Simulation summary

[optB86b-vdW] CaI2 (P-3m1): length of lattice vector a = 4.448 Å, lattice constant c = 6.958 Å [measured: a = 4.489, c = 6.974 Å]
[r²SCAN+rVV10] cubic boron arsenide: length of lattice vector a = 4.775 Å [measured: a = 4.776 Å (zincblende, 298 K)]
[LAK] monoclinic lithium zirconate: length of lattice vector a = 5.467 Å, lattice constant b = 9.072 Å, lattice constant c = 5.476 Å, β = 113.02 deg [measured: a = 5.427, b = 9.031, c = 5.423 Å (powder X-ray diffraction, on the paper's own axes)]
[vdW-DF3-opt2] Heusler Ru2TiSn (Fm-3m): length of lattice vector a = 6.253 Å
[B3LYP] LiBH4 (lithium borohydride) (Pnma): length of lattice vector a = 7.484 Å, lattice constant b = 4.448 Å, lattice constant c = 6.532 Å
[DFT-r2SCAN] delta-niobium nitride: length of lattice vector a = 4.411 Å [measured: a = 4.382 Å (diffraction)]
[B3LYP] brannerite-type magnesium metavanadate (remark: it relaxed far from the starting structure): length of lattice vector a = 10.067 Å, lattice constant b = 3.514 Å, lattice constant c = 6.986 Å, β = 97.82 deg [measured: a = 9.296, b = 3.5, c = 6.741 Å (monoclinic brannerite-type, powder XRD, on the paper's own axes)]
[rev-vdW-DF2] orthorhombic BeSiN2 (Pna21): length of lattice vector a = 4.988 Å, lattice constant b = 5.759 Å, lattice constant c = 4.692 Å [measured: a = 2.869, c = 4.668 Å (mean value; basic cell, superstructure ignored, on the paper's own axes)]